Computed values

| Crystal | Symmetry | Case | Theory | Remark | Result | observed |
|---|---|---|---|---|---|---|
| Ge1 Si3 Ti1 V1 | #5 | -0.8% uniaxial deformation along [001] | PET-MAD-S 1.6 (machine-learned potential) | - | strain energy Es 0.911 meV per atom; uniaxial stress (+ tensile, − compressive) -2.735 GPa | - |
| Pd6AlBi | P4/mmm | -1.5% uniaxial strain along [001], other dimensions held | r2SCAN | doubtful | electronic density of states near the Fermi level (within about 0.2 eV) 0.267 states/eV per atom | - |
| diamond cubic Si | Fd-3m | - | GFN1-xTB (tight binding) | - | empirical-model Hv 7.099 GPa; polycrystalline longitudinal elastic wave velocity vl 8.316 km/s; polycrystalline shear wave velocity 4.707 km/s; ΘD (elastic) 556.4 K | Knoop hardness 1150 kgf/mm², or 11.28 GPa (cubic, 298 K), longitudinal speed of sound 8.43 km/s (approximate), transverse speed of sound 5.34 km/s, Debye temperature 625 K (diamond, mean value) |
| Cd1 Pb3 Te4 | #74 | - | GFN1-xTB (tight binding) | - | volume 29.9 A^3/atom | - |
| Fe2 In1 Lu6 | #71 | - | PBE | - | E_form -0.20 eV atom⁻¹ | - |
| ordered Ga₁.₅Al₀.₅NP | #35 | (001) in-plane biaxial strain of +2.4% | MACE-MPA-0 (machine-learned potential) | - | strain energy Es 5.909 meV per atom; average in-plane stress (tensile positive) 2.487 GPa | - |
| Ag1 Pt1 Ru2 | #156 | - | MS2 | - | electronic density of states near the Fermi level (within about 0.4 eV) 0.698 states/eV per atom | - |
| zinc-blende GaN | F-43m | - | PBE | - | theoretical band gap 1.79 eV | band gap 3.3 eV (zincblende, 0 K) |
| ZrWMo2N4 | P-3m1 | -2.4% biaxial strain in the (0001) plane | PBE | - | ε⊥ (normal to the (0001) plane) 1.304 % | - |
| O4 Si1 Ti1 | #186 | - | PBEsol | - | electron effective mass m* 2.82 m_e | - |
| Bi3 Sb1 Se6 | - | sheet, +1% in-plane uniaxial strain perpendicular to the shortest lattice vector | PBEsol | - | lattice constant a 4.073 angstrom; unit cell dimension b 7.150 angstrom; nearest-neighbor distance averaged over all atoms 2.848 angstrom; thickness between the outermost atoms 6.937 angstrom; minimum first-shell coordination distance d_min of Se 2.738 angstrom; first-shell Se bond distance (max.) 3.082 angstrom | - |
| ordered CuIn₀.₅Al₀.₅O₂ | #164 | - | WC | - | E_form -1.54 eV atom⁻¹ | - |
| Cd2 Hg1 Te3 | #119 | (001) in-plane biaxial strain of -2.4% | PBEsol | - | lattice constant a 4.500 angstrom; c 20.03 angstrom; ρ_calc 6.618 g/cm^3; nearest-neighbor distance averaged over all atoms 2.800 angstrom; minimum first-shell coordination distance d_min of Hg 2.807 angstrom; first-shell Hg bond distance (max.) 2.807 angstrom | - |
| Mo1 N2 Ti1 | #194 | at a pressure of 4 GPa | revPBE+SOC | - | electronic density of states near the Fermi level (within about 0.2 eV) 0.605 states/eV per atom | - |
| As1 Bi1 Li2 O8 Pd4 | #99 | - | PBE | - | E_form -0.99 eV atom⁻¹ | - |
| ordered Hf₀.₂₅Zr₀.₅Ti₀.₂₅Se₂ | #10 | (100) in-plane biaxial strain of +0.5% | r²SCAN+D3(BJ) | - | lattice constant a 6.121 angstrom; unit cell dimension b 3.740 angstrom; c 12.94 angstrom; ρ_calc 5.831 g/cm^3; nearest-neighbor distance averaged over all atoms 2.629 angstrom; minimum first-shell coordination distance d_min of Zr 2.665 angstrom | - |
| ordered Sr₀.₅Ca₀.₅RuO₃ | #121 | - | MACE-MPA-0 (machine-learned potential) | - | volume 12.2 A^3/atom | - |
| F3 K1 Li2 | #71 | at a pressure of 4.5 GPa | HSE06+D3(BJ) | - | theoretical band gap 9.37 eV | - |
| Pb2ZrSnO6 | Pmm2 | - | PBEsol | - | electron effective mass m* 0.35 m_e | - |
| B2 N1 P1 | #156 | - | r2SCAN | - | electronic density of states near the Fermi level (within about 0.2 eV) 0.330 states/eV per atom | - |
| RuVO4 | Cmmm | - | PBE | - | E_form -1.69 eV atom⁻¹ | - |
| Ni1 Si1 | #59 | (010) in-plane biaxial strain of +2.4% | LDA | - | theoretical band gap 0.00 eV | unstrained Ni1 Si1 (Pnma): band gap 0 eV (a metal, no gap) |
| Heusler Rh2CuSn | Fm-3m | +2.4% biaxial strain in the (001) plane | PBE | - | electronic density of states near the Fermi level (within about 0.2 eV) 0.389 states/eV per atom; average Fermi velocity 5.218 10⁵ m/s; strain energy Es 9.012 meV per atom; average in-plane stress (tensile positive) 4.260 GPa | - |
| C1 Ge2 O2 | #119 | (001) in-plane biaxial strain of -0.8% | PBE+D3(BJ) | without LO-TO splitting | ω_max(Γ) 787 1/cm | - |